Computed values

We ran PET-OMAD-S (machine-learned potential) on MgGeN2 (I-42d) and found that its elastic constant C44 is 130.1 GPa, its Poisson's ratio (Hill average) is 0.283, its longitudinal speed of sound in a polycrystal is 7.585 km/s, its transverse speed of sound in a polycrystal is 4.172 km/s and its elastic Debye temperature is 608.4 K.
In experiments on MgNi2Sn (Fm-3m), the volume is 14.17 Å³/atom (diffraction). When L21 MgNi2Sn is calculated with SCAN, the volume is 14.0 Å³ per atom.
Experiment gives SiO2 (amorphous, fused quartz) a thermal conductivity of 1.38 W/(m K) (300 K). Experiment gives SiO2 (low quartz, P3121) a thermal conductivity of 10.4 W/(m K) (single crystal, along c, 298 K). Experiment gives SiO2 (quartz, P3121) a thermal conductivity of 6.23 W/(m K) (single crystal, in the basal plane, 300 K). When β-cristobalite SiO2 (I-42d) is calculated with GGA-PBEsol, the lowest optical phonon at the zone centre (negative if imaginary) is 125.1 cm⁻¹, the mean lattice thermal conductivity at 300 K is 10.44 W/(m K), the lattice thermal conductivity across the c axis at 300 K is 10.83 W/(m K), the lattice thermal conductivity along the c axis at 300 K is 9.670 W/(m K) and the mean lattice thermal conductivity at 300 K with a single isotope of each element is 10.46 W/(m K).
We ran PET-MAD-S 1.6 (machine-learned potential) on Sr2AsBr (R-3m, #166) and found that its volume is 33.0 Å³ per atom.
We ran WC on epsilon-ZrH2 (I4/mmm) and found that its resistivity times mean free path, ρλ (in the basal plane) is 20.27 10⁻¹⁶ Ω m² and its resistivity times mean free path, ρλ (along c) is 17.77 10⁻¹⁶ Ω m².
When CuAu-ordered Ga2PAs (P-4m2, #115) is calculated with GGA-PBE, the volume is 22.6 Å³ per atom.
Measurements on ScP (Fm-3m) find a volume of 18.74 Å³/atom (diffraction). We ran r²SCAN on rock-salt scandium phosphide (Fm-3m, #225) and found that its volume is 18.8 Å³ per atom.
We ran PET-OMAD-S (machine-learned potential) on intermetallic AgAuSn (I4/mmm, #139) and found that its elastic constant C44 is 24.65 GPa, its Poisson's ratio (Hill average) is 0.394, its longitudinal speed of sound in a polycrystal is 3.178 km/s, its transverse speed of sound in a polycrystal is 1.330 km/s and its elastic Debye temperature is 165.8 K.
Experiment gives unstrained Ag (Fm-3m) a band gap of 0 eV (a metal, no gap). When Ag (Fm-3m) (+1.5% biaxial strain in the (001) plane, other dimensions held) is calculated with r²SCAN, the calculated band gap is 0.00 eV.
We ran r²SCAN on CrB-type CaSi (Cmcm) (at 6 GPa) and found that its density of states within about 0.2 eV of the Fermi level is 0.367 states/eV per atom, its Drude plasma energy (mean over directions) is 2.830 eV and its resistivity times mean free path, ρλ (mean over directions) is 28.73 10⁻¹⁶ Ω m².
We ran SCAN on GeSi3 (P3m1, #156) (ε = -1.5% along [0001], all other strain components zero) and found that its calculated smallest direct gap is 0.922 eV.
When TaCo2Al (P4/mmm) is calculated with GGA-PBEsol, the phonon-limited resistivity at 300 K is 17.5 μΩ cm.
In the lab, AlN (point group 6mm, P63mc) at ambient pressure shows a density of 3.26 g/cm³. In the lab, AlN (wurtzite, P63mc) at ambient pressure shows a = 3.11, c = 4.98 Å. We ran GGA-PBEsol on wurtzite AlN (P63mc) (at 5 GPa) and found that its lattice constant a is 3.091 Å, its lattice constant c is 4.939 Å, its density is 3.331 g/cm³, its mean distance to the nearest neighbour is 1.877 Å, its shortest distance from N to its first shell of neighbours is 1.877 Å and its longest distance from N to its first shell of neighbours is 1.889 Å.
In the lab, BeTe (zinc blende, F-43m) at ambient pressure shows a smallest direct gap of 4.1 eV (300 K, optical reflection). We ran HSE on B3 beryllium telluride (4 GPa) and found that its calculated smallest direct gap is 4.419 eV.
In experiments on Y2Si2O7 (C2/m), the volume is 12.91 Å³/atom (100 K, diffraction). We ran PET-OMAD-S (machine-learned potential) on β-Y2Si2O7 (C2/m) and found that its volume is 13.0 Å³ per atom.
We ran PET-OMat-S (machine-learned potential) on clausthalite (lead(II) selenide) (+1.2% strain applied along the [001] axis) and found that its energy relative to the unstrained cell is 1.304 meV/atom and its uniaxial stress, positive in tension is 1.141 GPa.